{"formula": "rock-salt LaTe", "sg": "Fm-3m", "xc": "GGA-PBEsol", "bulk elastic modulus [GPa]": 62, "observed": "bulk modulus 60.6 GPa"}
{"formula": "lithium tetrabromopalladate(II)", "sg": "#64", "xc": "r2SCAN+rVV10", "bulk elastic modulus [GPa]": 24}
{"formula": "melilite-type CuBa2Ge2O7", "xc": "r²SCAN", "bulk elastic modulus [GPa]": 83}
{"formula": "CoTb7I12", "sg": "#148", "xc": "r2SCAN+rVV10", "bulk elastic modulus [GPa]": 22}
{"formula": "SnCu4Mn", "sg": "#216", "xc": "r²SCAN", "bulk elastic modulus [GPa]": 126}
{"formula": "CdHg2Te3", "sg": "#36", "xc": "r2SCAN+rVV10", "bulk elastic modulus [GPa]": 43}
{"formula": "triclinic CaGe2O5", "xc": "r²SCAN", "bulk elastic modulus [GPa]": 135}
{"formula": "Sc2WO6", "sg": "P42/mnm", "xc": "r²SCAN", "bulk elastic modulus [GPa]": 201}
{"formula": "Ni4Mn", "sg": "#87", "xc": "r2SCAN+rVV10", "bulk elastic modulus [GPa]": 196}
{"formula": "Y5AsTe4", "sg": "#139", "xc": "r2SCAN+rVV10", "bulk elastic modulus [GPa]": 67}
{"formula": "Sr2Au6Si3", "sg": "P-62m", "xc": "r²SCAN", "bulk elastic modulus [GPa]": 83}
{"formula": "Co3Fe3Si2", "sg": "#160", "xc": "r2SCAN+rVV10", "bulk elastic modulus [GPa]": 247}
{"formula": "barium cyanate", "sg": "#167", "xc": "r2SCAN+rVV10", "bulk elastic modulus [GPa]": 53}
{"formula": "Ru2MgGd3", "sg": "#123", "xc": "r²SCAN", "bulk elastic modulus [GPa]": 63}
{"formula": "In3Au3Sr", "sg": "#59", "xc": "r²SCAN", "bulk elastic modulus [GPa]": 72}
{"formula": "Zr6O", "sg": "P-31m", "xc": "GGA-PBEsol", "bulk elastic modulus [GPa]": 119}